Simulation summary

Ca2ZnN2 (C2/m)
functional: HSE
calculated band gap: 1.31 eV
measured: Ca2ZnN2 (crystalline Ca2ZnN2, I4/mmm): band gap 1.6 eV (powder)

InS (I4/mmm)
functional: HSE
calculated band gap: 0.62 eV
measured: InS (Pnnm): band gap 1.9 eV (single crystal, 300 K, optical measurements)

Tl2InCrBr6 (P21/c)
functional: r2SCAN+U+rVV10
calculated band gap: 0.72 eV

Zr2Au3Al2 (C2/m)
functional: r²SCAN
calculated band gap: 0.00 eV

YFeSn3 (Amm2)
functional: r²SCAN
calculated band gap: 0.00 eV

Zr4V2Zn3C3 (C2/c)
functional: r²SCAN
calculated band gap: 0.00 eV

Ca2GeTe4 (Pnma)
functional: HSE
calculated band gap: 1.53 eV

Ba2MnMoO6 (R-3m)
functional: HSE
calculated band gap: 1.90 eV

Rb4CrSe4 (P42/nmc)
functional: HSE
calculated band gap: 1.88 eV

CePt3Si (P4mm)
functional: HSE
calculated band gap: 0.00 eV
measured: band gap 0 eV (tetragonal P4mm, a metal, no gap)

C10H10B2N4 (P21/m)
functional: r2SCAN+rVV10
calculated band gap: 4.33 eV

monoclinic Pr2Ti2O7
functional: HSE
remark: 4f levels left out
calculated band gap: 4.52 eV

CsLiTiS3 (Cmcm)
functional: HSE
calculated band gap: 2.11 eV

Na2PbOsO6 (C2/m)
functional: HSE
calculated band gap: 0.47 eV

vulcanite CuTe (Pmmn)
functional: HSE
calculated band gap: 0.00 eV

Ca2MgBr6 (C2/m)
functional: HSE
calculated band gap: 5.39 eV